First-principles data

Task: estimate the GGA-PBEsol result for NbRhAu (I4mm).
Answer: DOS near E<sub>F</sub> (about ±0.4 eV) 0.628 states/eV per atom

Task: estimate the vdW-DF-cx result for a neutral Zr-on-Zn antisite in ZrMoZn4 (F-43m) (24-atom cell, from the pure elements) (remark: doubtful: it includes the strain energy of another functional's geometry).
Answer: E<sub>form</sub> 1.19 eV

Experimentally, undoped HfS2 (1T octahedral layered, P-3m1) has a band gap of 1.96 eV.
Q: What does HSE give for Ba on the Hf site (Ba<sub>Hf</sub>) in CdI2-type hafnium disulphide (substitution level 1/9)?
A: The calculated width of the largest electronic gap close to E<sub>F</sub> is 1.432 eV, the calculated energy separation between the highest filled and lowest empty states is 0.568 eV, the total magnetization of the cell is 1.994 Bohr magnetons and the largest local spin magnetic moment μ<sub>spin</sub> is 0.243 Bohr magnetons.

Q: What does MACE-MPA-0+D3(BJ) (machine-learned potential) give for Cu<sub>2</sub>Bi<sub>2</sub>O<sub>2</sub>SSe (P4mm)?
A: The cell volume per atom is 16.4 A^3/atom.

Task: estimate the r2SCAN+rVV10 result for neutral antisite Si on the Ni sublattice (Si<sub>Ni</sub>) (site 2 of 5) in CoNi<sub>5</sub>Si<sub>6</sub> (Pmm2) (48 atoms/cell).
Answer: DOS near E<sub>F</sub> (about ±0.4 eV) 0.305 states/eV per atom

Q: What does r2SCAN+D3(BJ) give for Cd substituting for Ag in AgSe2O5 (P-1) (1 in 4)?
A: The energy of substitution is -2.37 eV.

Q: What does GGA-PBEsol give for the LaRuFeP<sub>2</sub>(100) surface (I-4m2) (thickness t = 3.9 Å) (remark: doubtful)?
A: The DOS near E<sub>F</sub> (about ±0.2 eV) is 0.916 states/eV per atom.

In the lab, Mg0.25Zn0.75O (alloy, wurtzite, P63mc) shows a band gap of 3.8 eV (film, 300 K, optical absorption).
Q: What does HISS give for the (100) surface of MgZn3O4 (I4/mmm) (6.4 Å film)?
A: The calculated electronic band gap is 3.48 eV.

Task: estimate the BEEF-vdW result for Zr<sub>3</sub>In (I4/mmm).
Answer: DOS near E<sub>F</sub> (about ±0.4 eV) 0.989 states/eV per atom

Q: What does WC give for CuBiSF<sub>2</sub> (Cmcm) (remark: doubtful: it includes the strain energy of another functional's geometry)?
A: The enthalpy of formation is -1.31 eV/atom.

Task: estimate the HSE result for the Mg<sub>4</sub>In<sub>5</sub>Ga(001) surface (P-1) (thickness t = 13.5 Å) (remark: doubtful).
Answer: DOS near E<sub>F</sub> (about ±0.2 eV) 0.316 states/eV per atom

Task: estimate the vdW-DF-cx result for neutral O in an interstitial position (O<sub>i</sub>) in ScNbCo<sub>4</sub> (F-43m) (24-atom cell, chemical potentials of the pure elements) (remark: doubtful: it includes the strain energy of another functional's geometry).
Answer: E<sub>form</sub> -1.99 eV

Q: What does GGA-PBEsol give for Zr<sub>6</sub>AlGaP (P-6)?
A: The enthalpy of formation is -0.70 eV/atom.

Task: estimate the r²SCAN result for a neutral vacancy on the Ag sublattice (V<sub>Ag</sub>) (8-fold site) in Sr<sub>7</sub>Pd<sub>2</sub>Ag<sub>2</sub> (Imm2) (33 atoms/cell).
Answer: DOS near E<sub>F</sub> (about ±0.4 eV) 0.599 states/eV per atom

Task: estimate the r2SCANh result for Cr on the Sn site (Cr<sub>Sn</sub>) in orthorhombic strontium tin oxide (Pnma) (substitution level 1/8).
Answer: calculated energy separation between the highest filled and lowest empty states 2.005 eV, total magnetization of the cell 2 Bohr magnetons and largest local spin magnetic moment μ<sub>spin</sub> 1.815 Bohr magnetons

Task: estimate the r²SCAN result for the tristrontium diarsenide(010) surface (Immm) (thickness t = 11.9 Å).
Answer: electron affinity 2.61 eV

Q: What does r²SCAN give for Nb on the Zr site (Nb<sub>Zr</sub>) (next to 2 C and 4 N) in HfZrCN (P4mm) (substitution level 1/12)?
A: The lattice parameter along the a axis is 3.259 Å, the c lattice constant is 13.83 Å, the avg. dopant–NN distance (6 neighbors) is 2.295 Å and the ΔV<sub>atom</sub>/V<sub>atom</sub> is -0.548 %.

Task: estimate the HSE result for the (100) surface of Mg3Rh2Zn4 (C2/m) (4.2 Å film) (remark: doubtful: it includes the strain energy of another functional's geometry).
Answer: surface energy σ 1.45 J/m^2

Task: estimate the LDA result for Sr<sub>4</sub>Ca<sub>6</sub>PdIr<sub>3</sub> (P1).
Answer: DOS near E<sub>F</sub> (about ±0.4 eV) 0.468 states/eV per atom

Q: What does r²SCAN give for Tl<sub>2</sub>InWO<sub>3</sub>F<sub>3</sub> (R3)?
A: The median optical excitation energy is 6.344 eV.

Q: What does r²SCAN give for neutral antisite Cu on the Ag sublattice (Cu<sub>Ag</sub>) (site 1 of 3) in Ag<sub>3</sub>CuIn<sub>8</sub> (P422) (24 atoms/cell)?
A: The DOS near E<sub>F</sub> (about ±0.4 eV) is 0.363 states/eV per atom.

Task: estimate the r2SCAN+D3(BJ)+SOC result for Ca on the Sr site (Ca<sub>Sr</sub>) (5-fold site) in Sr<sub>5</sub>InGa<sub>5</sub> (P-6m2) (substitution level 1/15).
Answer: DOS near E<sub>F</sub> (about ±0.4 eV) 0.501 states/eV per atom

Task: estimate the HSE result for the Heusler ScPd<sub>2</sub>Al(110) surface (thickness t = 11.1 Å) (remark: doubtful: it includes the strain energy of another functional's geometry).
Answer: surface energy σ 1.35 J/m^2

Task: estimate the HSE result for Ti<sub>2</sub>Co<sub>2</sub>Cu (P4/mbm).
Answer: cell volume per atom 12.9 A^3/atom